Simulation summary

| compound | symmetry | case | experiment | functional | result |
|---|---|---|---|---|---|
| ordered Hf0.5Ti0.5Si(010) | Pmc2_1, no. 26 | 10.3 Å film | - | PBE | mean nearest-neighbour (NN) spacing 2.517 Å; z_max − z_min of the slab's atomic positions 9.336 Å; closest atom–atom distance 2.389 Å |
| GeSn3Si2N8 | Pm, no. 6 | - | - | PET-OMat-S (machine-learned potential) | bulk modulus B0 144 GPa |
| NiFe(11-20) | P-6m2, no. 187 | 7.5 Å film | - | PBE | mean density of states in a window of roughly ±0.2 eV centred on EF 1.103 states/eV per atom; spin polarisation in the vicinity of the Fermi level -66.07 %; largest on-site spin moment 2.949 μ_B |
| B1 MgO | - | - | volume = 9.35 Å³/atom (300 K, diffraction) | PBE | average volume per atom 9.6 Å^3/atom |